Simulation summary

Calculations on hP12-WB$_{2}$ (P6$_{3}$/mmc, hexagonal) with LAK yield a volume per atom of 9.3 A^3/atom. Experiment gives it a volume of 8.91 Å³/atom (diffraction). With revTPSS, we obtain for K2Cd(CN)4 (Fd-3m) a volume per atom of 25.3 A^3/atom. As measured, it has a volume of 24.06 Å³/atom (diffraction). Calculations on full-Heusler Fe$_{2}$MnSi with vdW-DF2 yield a volume per atom of 11.6 A^3/atom. Experimentally, it has a volume of 10.92 Å³/atom (diffraction). With BLYP, we obtain for B20 PtAl (P2$_{1}$3, cubic) a volume per atom of 15.5 A^3/atom. With HSEsol, we obtain for Cs$_{2}$SnI$_{6}$ double perovskite a volume per atom of 43.5 A^3/atom. When Cs2SnI6 (Fm-3m) is measured, the volume is 43.67 Å³/atom (293 K, diffraction). Calculations on Rb$_{2}$Zn$_{3}$(SeO$_{3}$)$_{4}$ (P2$_{1}$/c, monoclinic) with RPBE yield a volume per atom of 20.8 A^3/atom. Experimentally, it has a volume of 17.32 Å³/atom (293 K, diffraction). Calculations on KBO2 (R-3c) with r2SCAN+D3 yield a volume per atom of 13.8 A^3/atom. As measured, it has a volume of 14.37 Å³/atom (diffraction). Calculations on RbBO$_{2}$ (R-3c, rhombohedral) with r2SCAN0 yield a volume per atom of 15.9 A^3/atom. As measured, it has a volume of 16.12 Å³/atom (293 K, diffraction). Calculations on FeAl$_{2}$O$_{4}$ spinel with DFT (r2SCAN) yield a volume per atom of 9.6 A^3/atom. Measurements on it find a volume of 9.69 Å³/atom (diffraction). Calculations on KFeO$_{2}$ (Pbca, orthorhombic) with DFT (PBEsol) yield a volume per atom of 15.2 A^3/atom. In the lab, KFeO2 (Pbca) shows a volume of 15.55 Å³/atom (diffraction). Calculations on GdRh (Pm-3m) with DFT (PBE) yield a volume per atom of 20.8 A^3/atom. Measurements on it find a volume of 20.27 Å³/atom (diffraction). With optB88-vdW, we obtain for InF3 (R-3c) a volume per atom of 14.5 A^3/atom. When InF3 (R-3c) is measured, the volume is 15.19 Å³/atom (diffraction). With r2SCANh, we obtain for Li3BO3 (P21/c) a volume per atom of 8.5 A^3/atom. Experiment gives it a volume of 8.74 Å³/atom (diffraction). With revPBE, we obtain for Ba2InSbSe5 (Cmc21) a volume per atom of 32.1 A^3/atom. Experimentally, it has a volume of 29.56 Å³/atom (153 K, diffraction). Calculations on α-LiZnPO$_{4}$ with DFT-LDA yield a volume per atom of 11.4 A^3/atom. Experimentally, it has a volume of 12.02 Å³/atom (diffraction). Calculations on hydroxyl topaz (Al$_{2}$SiO$_{4}$(OH)$_{2}$) (Pnma, orthorhombic) with BEEF-vdW yield a volume per atom of 8.4 A^3/atom.